According to HSE06, monoclinic Al₂Ag₂S₃O (C2) has a volume of 20 Å³ per atom. According to r2SCAN, hexagonal SnAuSr (P6̄m2) has a volume of 27 Å³ per atom. In experiments on SnAuSr (Pnma), the volume is 25.91 Å³/atom (diffraction). At the r2SCAN level, hexagonal Sn₃Mg₆Ba₂ (P6̄2m) shows a volume of 30 Å³ per atom. At the PBEsol level, tetragonal RhTi₂ (I4/mmm) shows a volume of 15 Å³ per atom. At the r2SCAN+D3(BJ) level, HfTaS3Se (Pm) shows a volume of 21 Å³ per atom. According to PBEsol, hexagonal Ir₂Co₃Y (P6/mmm) has a volume of 15 Å³ per atom. According to PBEsol, Cr5Mn (Cmmm) has a volume of 11 Å³ per atom. According to r2SCAN, Ge5SnSiC (Cm) has a volume of 21 Å³ per atom. According to PBEsol, TiZn6 (R-3m) has a volume of 15 Å³ per atom. According to mBEEF, MoCo2Ni (Fmmm) has a volume of 11 Å³ per atom. According to PET-OMat-S (machine-learned potential), tetragonal Ag₃Ti₄ (I4/mmm) has a volume of 17 Å³ per atom. According to PET-OMat-S (machine-learned potential), NbIr3 (Pm-3m) has a volume of 15 Å³ per atom. Experimentally, it has a volume of 14.75 Å³/atom (diffraction). According to HSE06, orthorhombic AgTl₂KH₄ (Imm2) has a volume of 20 Å³ per atom. At the PBEsol level, triclinic ordered Ga₁.₅Al₀.₅NP (P1) (remark: doubtful: it relaxed to a cell whose proportions differ from the given one's by over 8%) shows a volume of 15 Å³ per atom. According to rVV10, monoclinic scandium tantalate (P2/m) has a volume of 13 Å³ per atom. According to rVV10, Pd3NiSe8 (C2/m) has a volume of 21 Å³ per atom. According to r2SCAN+rVV10, triclinic BiPbPO₅ (P1̄) has a volume of 15 Å³ per atom. According to MACE-MPA-0 (machine-learned potential), trigonal Nb₂Ta₂Ba₅O₁₅ (P3m1) has a volume of 15 Å³ per atom. At the PET-MAD-S 1.6 (machine-learned potential) level, Pb2HgF6 (Immm) shows a volume of 16 Å³ per atom. According to PBEsol, triclinic ordered Hf₀.₅Zr₁.₅Fe₂Cu (P1) has a volume of 15 Å³ per atom. According to MACE-MPA-0 (machine-learned potential), MnFe3Te4 (P-43m) (remark: not the ground state) has a volume of 25 Å³ per atom. At the PBEsol level, BaMnRhP2 (F222) shows a volume of 19 Å³ per atom. According to r2SCAN, TaRu3Ge2 (P4/mmm) has a volume of 14 Å³ per atom. According to PBEsol, V4SbSe8 (F-43m) has a volume of 21 Å³ per atom.